## MnAl (manganese aluminum) (Pm-3m), (001) biaxial strain, ε = +2.4%
HSE06 results
mean density of states in a window of roughly ±0.2 eV centred on EF: 0.297 states/eV per atom
spin polarisation near the Fermi level: -49.85 %
largest on-site spin moment: 3.891 Bohr magnetons
expt.: unstrained MnAl (τ, P4/mmm): ordered moment = 1.94 μB (for Mn)

## BaRu2GeP (I4mm)
PBEsol results
formation enthalpy: -0.73 eV atom⁻¹

## Cu2SiTe3 (Cm), chemically ordered, Cm
r2SCAN results
atomic volume: 26.2 Å^3/atom

## Rb2MnH4 (I4/mmm), with the lattice vectors of Rb2MgH4
HSE06 results
remark: doubtful
theoretical band gap: 1.48 eV

## Co3Ni (P-6m2), under 16 GPa pressure
PBEsol results
mean density of states in a window of roughly ±0.2 eV centred on EF: 0.930 states/eV per atom
average vF: 3.092 10⁵ m/s
spin polarisation near the Fermi level: -65.73 %
largest on-site spin moment: 1.550 Bohr magnetons
mL (most magnetic element): 0.060 Bohr magnetons

## HfTe2 (hafnium ditelluride) (P63mc), (0001) biaxial strain, ε = -0.8%
LDA results
mean density of states in a window of roughly ±0.2 eV centred on EF: 0.289 states/eV per atom

## Rb2PtC6N6 (P-31m), on the lattice of K2PtC6N6
HSE06 results
theoretical minimum vertical band gap: 7.432 eV

## MnFeCo3Pd3 (P4mm), with the lattice vectors of MnFeCo3Ni3
optB88-vdW results
theoretical band gap: 0.00 eV

## CV2 (P-3m1), (11-20) biaxial strain, ε = -2%
HSE06 results
average vF: 3.004 10⁵ m/s
energy difference ΔE with respect to the unstrained lattice: 13.44 meV/atom
mean in-plane normal stress in the tension-positive convention: -11.14 GPa

## Zr3TaV8 (R3m)
SevenNet-0 (machine-learned potential) results
formation enthalpy: 0.03 eV atom⁻¹

## VPdGa (P63/mmc)
r2SCAN results
remark: not the ground state; doubtful
atomic volume: 14.2 Å^3/atom

## ZnCdMnNbO6 (P1), collinear AFM, moments changing sign from one (001) plane to the next
HISS results
largest on-site spin moment: 3.466 Bohr magnetons
energy referenced to the solution from a ferromagnetic initial guess: 0.25 meV per Mn atom

## Au6InSn (P-6m2)
LDA results
theoretical band gap: 0.00 eV

## CaV2O4 (Cmcm)
r2SCAN results
remark: not the ground state; doubtful
mean density of states in a window of roughly ±0.4 eV centred on EF: 0.476 states/eV per atom
Poisson's ratio νH in the Hill approximation: 0.264
speed of sound (longitudinal, polycrystalline): 8.824 km s⁻¹
polycrystalline shear wave velocity: 4.998 km s⁻¹
elastic Debye temperature θD: 766.9 K

## Ag3HfF7 (Cm), uniaxial strain ∥ [100]: -1.2%
r2SCAN results
remark: doubtful
hole effective mass mh* harmonically averaged over directions: 8.311 m₀

## 87R-SiC (R3m), +2.4% biaxial strain in the (11-20) plane, other dimensions held
GFN1-xTB (tight binding) results
theoretical minimum vertical band gap: 2.935 eV
expt.: unstrained SiC (3C, F-43m): smallest direct gap = 6.0 eV (298 K)

## C4H6N4O3S2 (P-1), under 6 GPa pressure
r2SCAN+D3(BJ)-ATM results
atomic volume: 8.6 Å^3/atom
expt.: C4H6N4O3S2 (P-1) at ambient pressure: volume = 10.81 Å³/atom (100 K, diffraction)

## IrCo3 (Imm2), +1.6% biaxial strain in the (001) plane
MACE-MPA-0 (machine-learned potential) results
energy difference ΔE with respect to the unstrained lattice: 8.189 meV/atom
mean in-plane normal stress in the tension-positive convention: 6.602 GPa

## Ti3Rh2Cu2Al (Pmm2), +2.4% biaxial strain in the (001) plane, other dimensions held
PBEsol results
remark: doubtful: two programs disagree under PBEsol
energy difference ΔE with respect to the unstrained lattice: 11.98 meV/atom

## WMo2SiN2 (P4mm)
LAK results
remark: doubtful: it includes the strain energy of another functional's geometry
formation enthalpy: -0.07 eV atom⁻¹

## Fe4Co4PtNi (Amm2), under uniaxial strain of -4.5% in the [001] direction, other dimensions fixed
r2SCAN results
magnetic moment: 1.90 Bohr magnetons per atom

## Au3In (Pmmn)
MACE-MPA-0 (machine-learned potential) results
atomic volume: 19.0 Å^3/atom
expt.: volume = 17.98 Å³/atom (diffraction)

## Pb3Hg2S2Te3 (Cm)
PET-OMAD-S (machine-learned potential) results
remark: without LO-TO splitting
highest-frequency Γ mode without LO–TO splitting: 199 cm⁻¹

## CO2 (Fm-3m)
SevenNet-l3i5 (machine-learned potential) results
remark: doubtful: it includes the strain energy of another functional's geometry
relative energy E_rel (reference: P42/mnm structure): 3360 meV/atom

## C4Cl3CoO4Ge (R3)
r2SCAN+D3(BJ) results
CBM effective mass: 2.59 m₀

## CaYPt2Ga (Imm2)
PBEsol results
formation enthalpy: -1.01 eV atom⁻¹

## Pt2PbSi2 (P63/mmc)
r2SCAN+SOC results
formation enthalpy: -0.42 eV atom⁻¹

## CaSiCl6 (R-3)
PET-MAD-S 1.6 (machine-learned potential) results
C44: 24.46 GPa
Poisson's ratio νH in the Hill approximation: 0.247
speed of sound (longitudinal, polycrystalline): 4.566 km s⁻¹
polycrystalline shear wave velocity: 2.647 km s⁻¹
elastic Debye temperature θD: 304.8 K

## ScNiO3 (Pnma), spins alternating (110) planes
PBEsol results
magnetic moment: 0.00 Bohr magnetons per atom

## Mg3SnZn3O7 (R3m)
r2SCAN results
formation enthalpy: -2.05 eV atom⁻¹

## LuRbO2 (R-3m)
TM results
atomic volume: 18.7 Å^3/atom
expt.: volume = 15.98 Å³/atom (diffraction)

## semseyite (Pb9Sb8S21), +2.25% [100]/[010] shear strain
HSE06 results
theoretical band gap: 2.20 eV
expt.: unstrained Pb9Sb8S21 (C2/c): band gap = 1.5 eV (powder, diffuse reflectance absorption edge)